compound & space group & system & functional & result & experimental value \\
\hline
Mn$_{2}$Ca$_{3}$O$_{7}$ & Cmc2$_{1}$, No. 36 & - & r2SCAN+U & G-modulus 87 GPa; elastic modulus 222 GPa & - \\
CuAl2-type FeGe$_{2}$ & - & - & r2SCAN+DMFT at 600 K with a fixed double counting, paramagnetic & E$_{g}$ (DMFT, paramagnetic) 0.0 eV; max. local √⟨m_z²⟩ (DMFT) 1.90 μ_B; maximum persistent local moment μ$_{loc}$ (one Cartesian component, paramagnetic DMFT) 0.92 μ_B & band gap 0 eV (metallic, no gap) \\
Bi$_{2}$Cs$_{2}$O$_{5}$ & P1, No. 1 & - & G0W0 with spin-orbit coupling & computed energy gap 3.8 eV & - \\
Sb$_{2}$O$_{5}$ & C2/c, No. 15 & - & diffusion Monte Carlo on cohesion (with LDA's fixed nodes) & diffusion Monte Carlo cohesive energy 4.23 eV per atom & cohesive energy 4.2 eV per atom \\
Al2SiO4F2 & Pnma & - & HSE06 hybrid DFT & computed energy gap 8.1 eV & - \\
Al2O3 & Pbcn & - & HSE06 hybrid DFT & computed minimum direct band gap 7.50 eV & Al2O3 (α (sapphire), R-3c): band gap 8.8 eV \\
AcP & P6$_{3}$/mmc, No. 194 & - & r2SCAN+rVV10 & mean atomic volume 37 Å³ per atom & - \\
V$_{2}$Al$_{4}$O$_{9}$ & P$\bar{3}$c1, No. 165 & - & r2SCAN+U & density 4.31 g/cc; energy relative to competing phases 36 meV per atom & - \\
Ti2TaGe2 & P4/mbm & (111) surface & r2SCAN meta-GGA & specific surface energy 2.1 J/m^2 & - \\
Tb2NiGa4Ge2 & I4/mmm & - & r2SCAN meta-GGA & density 7.96 g/cc; energy relative to competing phases 8 meV per atom; DOS(E$_{F}$) 0.34 per eV per atom & - \\
Mg3ZnS4 & Pmn21 & - & r2SCAN+rVV10 & mean atomic volume 22 Å³ per atom & - \\
Fe3Si & Fm-3m & - & r2SCAN meta-GGA & largest local moment 2.65 μ_B; saturation magnetic polarisation J$_{s}$ 1.72 T; unsigned degree of spin polarisation at E$_{F}$ 40 %; energy of the lowest non-ferromagnetic order relative to the ferromagnetic state 80 meV per magnetic atom & ordered moment 2.15 μB (Cu2MnAl type, for Fe, Fe II site), saturation magnetisation 1.24 T \\